Simulation summary

With PBEsol, we obtain for ZrPtAg2 (space group #63) a θ_D^el of 229.4 K.
Calculations on LiGaGe (space group #216) (fixed LiAlGe cell) with PBEsol yield a DOS near E_F (about ±0.2 eV) of 0.034 states/eV per atom.
With SevenNet-0+D3(BJ) (machine-learned potential), we obtain for SrGeP2 (space group #122) (remark: doubtful: it relaxed to a cell whose proportions differ from the given one's by over 8%; without LO-TO splitting) a highest Γ-point phonon frequency of 327 1/cm.
Calculations on 1T-silicon ditelluride (space group #164) (-1.2% equibiaxial strain in (0001)) with r2SCAN+rVV10 (remark: without LO-TO splitting) yield a highest Γ-point phonon frequency of 328 1/cm.
Calculations on wurtzite GaP (space group P63mc) (+3.6% biaxial strain in the (10-10) plane, other dimensions held) with HSE06 yield a calculated direct band gap of 1.989 eV. Measurements on GaP (P63mc) find a band gap of 2.19 eV (nanostructure, film, 10 K, photoluminescence excitation).
With optB88-vdW, we obtain for Si4GeC3 (space group P-43m) (+0.8% biaxial strain in the (001) plane) a lowest zone-center optical phonon frequency (negative if imaginary) of 217.2 1/cm.
Calculations on InGa4As5 (space group Imm2) with GFN1-xTB (tight binding) yield a volume per atom of 24.2 A^3/atom.
Calculations on RhCuAl2 (space group #123) with PBEsol yield a polycrystalline shear wave velocity of 3.223 km s⁻¹ and a θ_D^el of 455.7 K.
Calculations on Na2AuCoO4 (space group #8) (+1.5% equibiaxial strain in (100)) with HSE06 yield a calculated E_g of 3.71 eV.
Calculations on LaNi3Cu2 (space group #191) with r2SCAN yield a DOS near E_F (about ±0.2 eV) of 0.550 states/eV per atom.
With r2SCAN+SOC, we obtain for Zr3ON (space group #148) a DOS near E_F (about ±0.2 eV) of 0.459 states/eV per atom.
With AK13, we obtain for Ba2AgSb (space group #160) an electron effective mass m* of 0.80 m0.